Experimentally, unstrained TiCu (P4/nmm) has a volume of 14.22 Å³/atom (diffraction). We ran r2SCAN+D3(BJ)-ATM on gamma-TiCu ((100) biaxial strain, ε = -2.4%) and found that its average volume per atom is 13.7 Å³ per atom. We ran PET-OMat-S (machine-learned potential) on PdAuAgIn (I-4m2) and found that its C44 is 36.63 GPa, its isotropic Poisson ratio (VRH) is 0.403, its longitudinal sound velocity v_l (polycrystalline) is 3.395 km s⁻¹, its aggregate shear-wave velocity V_S is 1.371 km s⁻¹ and its Debye temperature Θ_D from the average sound velocity is 176.8 K. When AuLaO2 (P63/mmc) is calculated with MACE-MPA-0 (machine-learned potential), the average volume per atom is 16.6 Å³ per atom. We ran r2SCAN+D3(BJ) on GeCl3 (R-3) and found that its average volume per atom is 30.2 Å³ per atom. We ran r2SCAN+D3(BJ) on HfTiSe4 (P2/m) ((100) biaxial strain, ε = -2%) and found that its density of states within about 0.2 eV of the Fermi energy is 0.138 states/eV per atom, its total energy per atom referenced to zero strain is 8.796 meV per atom and its mean in-plane stress (negative in compression) is -2.982 GPa. When half-Heusler HfPtGe (F-43m) (at 10 GPa) is calculated with HSE, the calculated lowest direct bandgap is 2.630 eV. We ran GGA-PBEsol on Na2NiSnTe4 (I-4) (remark: without LO-TO splitting) and found that its highest phonon wavenumber at q = 0 (without LO–TO splitting) is 261 cm-1. When TiMoNiAl (F-43m) is calculated with PET-OMat-S (machine-learned potential), the formation energy per atom is -0.22 eV atom⁻¹. We ran mBEEF on FeIr3 (Fmmm) (remark: doubtful) and found that its average volume per atom is 13.2 Å³ per atom. We ran BEEF-vdW on lithium zinc arsenide (R-3m) and found that its m_e* is 0.07 m_e. When BaPdAgIn (R3m) is calculated with MACE-MPA-0 (machine-learned potential), the formation energy per atom is -0.46 eV atom⁻¹. When unstrained ZnS (sphalerite, F-43m) is measured, the electronic permittivity is 5.2. When unstrained ZnS (wurtzite, P63mc) is measured, the size of the birefringence is 0.004 (single crystal, at 1400 nm). When unstrained ZnS (zincblende, F-43m) is measured, the refractive index is 2.25 (at 10600 nm). We ran PBEsol+U+D3(BJ)-ATM on zinc-blende ZnS (F-43m) (+2% axial strain along [001] at fixed cross-section) and found that its lowest zone-center optical phonon frequency (negative if imaginary) is 284.4 cm-1, its average electronic part of the relative permittivity is 5.847, its n_avg (long-wavelength limit, mean over directions) is 2.418 and its optical birefringence (extraordinary minus ordinary) is 0.015. We ran optB88-vdW on HfNbTa2Ge2 (Cmcm) and found that its density of states within about 0.4 eV of the Fermi energy is 0.485 states/eV per atom. We ran GGA-PBEsol on Y2PtNi (P4/mmm) (remark: without LO-TO splitting) and found that its highest phonon wavenumber at q = 0 (without LO–TO splitting) is 205 cm-1. When CaGa4O7 (C2/c) is calculated with r2SCAN+D3(BJ)-ATM (remark: doubtful: it includes the strain energy of another functional's geometry), the formation energy per atom is -2.33 eV atom⁻¹. We ran LDA on LiPtIn2 (Fm-3m) and found that its formation energy per atom is -0.57 eV atom⁻¹. We ran GGA-PBEsol on Li2AgPS4 (I-42m) and found that its C13 is 34.70 GPa, its C33 is 47.33 GPa, its C44 is 14.81 GPa, its isotropic Poisson ratio (VRH) is 0.350, its longitudinal sound velocity v_l (polycrystalline) is 4.541 km s⁻¹ and its aggregate shear-wave velocity V_S is 2.180 km s⁻¹. We ran PET-OMAD-S (machine-learned potential) on MgHfZn4 (P6/mmm) and found that its average volume per atom is 16.3 Å³ per atom. We ran GGA-PBEsol on CaZn7O8 (P3m1) ((10-10) biaxial strain, ε = +0.75%) and found that its lowest zone-center optical phonon frequency (negative if imaginary) is 82.57 cm-1. When WMo3S8 (P-6m2) is calculated with rVV10, the m_e* is 0.68 m_e. We ran PET-OMat-S (machine-learned potential) on chalcopyrite silver aluminium selenide (-1% [001] uniaxial strain) (remark: without LO-TO splitting) and found that its highest phonon wavenumber at q = 0 (without LO–TO splitting) is 345 cm-1. When TiNbSe4 (P2/m) is calculated with MS0, the density of states within about 0.2 eV of the Fermi energy is 0.433 states/eV per atom. When ZrCu2Zn (Fm-3m) is calculated with GGA-PBEsol, the K_0 is 139 GPa. When Ca2ZnO2ClBr (I4mm) is calculated with GAM, the directionally averaged hole effective mass (harmonic mean) is 0.789 m_e, the Hill shear modulus is 20.80 GPa, the Hill-averaged Young's modulus is 52.01 GPa, the C11 is 124.3 GPa and the C12 is 68.78 GPa. When Zn3SiGe2P6 (C2) is calculated with vdW-DF-cx, the formation energy per atom is -0.20 eV atom⁻¹. When ZrSn3S8 (R-3m) is calculated with r²SCAN, the m_e* is 0.46 m_e. We ran HSE on SrAu2Zn2 (Fmmm) and found that its calculated band gap is 0.00 eV. When KInS2 (I-4m2) is calculated with GGA-PBEsol, the directionally averaged hole effective mass (harmonic mean) is 1.129 m_e, the Hill shear modulus is 15.11 GPa, the Hill-averaged Young's modulus is 39.54 GPa, the C11 is 83.95 GPa and the C12 is 5.67 GPa. We ran r²SCAN on In3GaS3Se3 (R3) (-3% biaxial strain in the (0001) plane, other dimensions held) and found that its total energy per atom referenced to zero strain is 26.31 meV per atom and its mean in-plane stress (negative in compression) is -6.556 GPa. When Fr2CuAgTiS4 (C222) is calculated with PET-MAD-S 1.6+D3(BJ) (machine-learned potential), the Hill shear modulus is 18.51 GPa, the Hill-averaged Young's modulus is 46.15 GPa, the isotropic Poisson ratio (VRH) is 0.247, the longitudinal sound velocity v_l (polycrystalline) is 3.190 km s⁻¹, the aggregate shear-wave velocity V_S is 1.850 km s⁻¹ and the Debye temperature Θ_D from the average sound velocity is 203.6 K. We ran LDA+SOC on CaMgBiH (P4/nmm) and found that its lowest zone-center optical phonon frequency (negative if imaginary) is 63.53 cm-1. As measured, ZnSe (F-43m) has a band gap of 2.7 eV (p-type). When zinc selenide (R3m) is calculated with HSE, the calculated band gap is 2.37 eV.